DFT results

At the DFT-LDA level, WVSc (Imma) (remark: doubtful) shows a volume of 16.6 Å³ per atom.
At the LAK level, CrB-type RhTh shows a volume of 24.5 Å³ per atom.
At the MACE-MPA-0 (machine-learned potential) level, VTaO5 (Pm) (under 3 GPa) shows a volume of 12.8 Å³ per atom. Experimentally, VTaO5 (Pnma) at ambient pressure has a volume of 16.19 Å³/atom (diffraction).
According to PET-OMat-S (machine-learned potential), Cd3MgO4 (Pm) has a volume of 15.7 Å³ per atom.